Calculated properties

compound  symmetry  case  functional  result  lab value
SnSi5C6  P3m1, No. 156  ε_[11-20] = +1.5%, uniaxial  HSE06@PBE  theoretical band-gap energy 1.4 eV  -
ZrSiO4  F-43m, No. 216  at a pressure of 1.5 GPa  DFT (PBE)  theoretical Eg (direct) 4.931 eV  -
wurtzite CdSe  P63mc, No. 186  -  revPBE  K0 41 GPa  bulk modulus 53 GPa
K4Cd2CS2  P4/mmm, No. 123  at a pressure of 1.5 GPa  PBE+D3  average DOS within approximately ±0.2 eV of the Fermi level 0.474 states/eV per atom  -
Co4HfNbSi4 (cobalt hafnium niobium silicide)  Cmmm, No. 65  -  DFT (PBE)  enthalpy of formation -0.7 eV atom⁻¹  -
Hf2RuNb2N5  R3m  -  DFT (PBEsol)  mean atomic volume 11 Å^3/atom  -
ZnSiN2  P3m1, No. 156  -  r²SCAN0  theoretical band-gap energy 2.9 eV  -
Cd3ZnTe2Se2  Amm2  -2.4% uniaxial strain along [001]  DFT (r2SCAN)  mean atomic volume 30 Å^3/atom  -
Y3Sc2InN6 (yttrium scandium indium nitride)  Cm, No. 8  -  DFT (PBEsol)  mean atomic volume 13 Å^3/atom  -
K2NiO2  I4/mmm  -1.2% biaxial strain in the (001) plane  DFT (PBEsol)  length of lattice vector a 3.871 angstrom; unit cell dimension c 12.71 angstrom; density ρ 2.945 g/cc; avg. NN distance rNN 2.100 angstrom; minimum first-shell coordination distance d_min of K 2.724 angstrom; longest K–X distance (X = first-shell neighbor) 2.750 angstrom  unstrained K2NiO2 (I4/mmm): a = 3.953, c = 12.853 Å
GeGa2Te4  I-4m2  -  LAK  theoretical band-gap energy 0.0 eV  -
BaAl2SnO6 (barium aluminum tin oxide)  R3, No. 146  -  MACE-MPA-0 (machine-learned potential)  isotropic shear modulus μ (Hill approximation) 65.35 GPa; VRH Young's modulus 169.9 GPa; elastic tensor component C11 294.2 GPa; elastic tensor component C12 112.4 GPa; elastic tensor component C13 48.58 GPa; elastic tensor component C33 274.6 GPa  -